At the PET-MAD-S 1.6 (machine-learned potential) level, AlTlAs₂ (P4/mmm) shows a formation energy from the elements of 0.06 eV atom⁻¹.
According to PBE, Ga₄N₃As (P3m1) has a formation energy from the elements of -0.18 eV atom⁻¹.
At the PBEsol level, Ti₂TaBa₃O₉ (Cmmm) shows a formation energy from the elements of -3.18 eV atom⁻¹.
At the r2SCAN level, Ga₆N₃P₂As (P3m1) shows a formation energy from the elements of -0.28 eV atom⁻¹.
According to MACE-MPA-0 (machine-learned potential), GaInNAs (P3m1) has a formation energy from the elements of -0.11 eV atom⁻¹.
According to rev-vdW-DF2, PbCdO₂ (P4mm) has a formation energy from the elements of -1.03 eV atom⁻¹.
At the PET-OMat-S (machine-learned potential) level, TaWTe8 (P422) shows a formation energy from the elements of -0.11 eV atom⁻¹.
According to PET-MAD-S 1.6 (machine-learned potential), AlNbTiC (P6₃mc) has a formation energy from the elements of -0.75 eV atom⁻¹.
At the PET-OMat-S (machine-learned potential) level, FePtCo (I4mm) shows a formation energy from the elements of -0.08 eV atom⁻¹.
According to MACE-MPA-0 (machine-learned potential), ZnHgS2 (R3m) has a formation energy from the elements of -0.44 eV atom⁻¹.
According to LDA, CoNi2Cu (Cmmm) has a formation energy from the elements of 0.06 eV atom⁻¹.
At the PBEsol level, GeSi₃O₈ (P3m1) shows a formation energy from the elements of -2.50 eV atom⁻¹.
At the PBEsol level, Au₂Ba (P6/mmm) shows a formation energy from the elements of -0.68 eV atom⁻¹.
According to PET-MAD-S 1.6+D3(BJ) (machine-learned potential), copper(I) bromide-IV has a formation energy from the elements of -0.43 eV atom⁻¹. Measurements on CuBr (F-43m) find a formation enthalpy of -25 kcal/mol (298 K).
At the MACE-MPA-0 (machine-learned potential) level, Sc2AuAlGe2 (Pmm2) shows a formation energy from the elements of -0.56 eV atom⁻¹.
At the r2SCAN level, NaLaZr2O6 (Cm) (remark: doubtful: it includes the strain energy of another functional's geometry) shows a formation energy from the elements of -3.49 eV atom⁻¹.
At the LDA level, NaTaO3 (R3c) (remark: doubtful) shows a formation energy from the elements of -3.09 eV atom⁻¹. In experiments on NaTaO3 (orthorhombic perovskite, Pnma), the formation enthalpy is -1378 kJ/mol, or -2.856 eV/atom (powder, 298 K, oxide melt solution calorimetry with thermochemical cycle).
At the PBE+D3 level, BiSb₃Se₆ (Cm) shows a formation energy from the elements of -0.29 eV atom⁻¹.
At the PBEsol level, Hg₂SrAs₂ (I4/mmm) shows a formation energy from the elements of -0.37 eV atom⁻¹.
At the revTPSS level, cubic sodium selenoantimonate (I4̄3m) (remark: doubtful: it includes the strain energy of another functional's geometry) shows a formation energy from the elements of -0.80 eV atom⁻¹.
At the PBE level, FeDyLi₁₂ (Fm3̄c) shows a formation energy from the elements of 0.18 eV atom⁻¹.
At the PBE level, Mo₂Ni (Fm3̄m) shows a formation energy from the elements of 0.68 eV atom⁻¹.
According to SevenNet-l3i5 (machine-learned potential), AlYN₂ (I4₁/amd) has a formation energy from the elements of -1.24 eV atom⁻¹.
At the MACE-MPA-0 (machine-learned potential) level, TaSiCSn (P3m1) shows a formation energy from the elements of 0.48 eV atom⁻¹.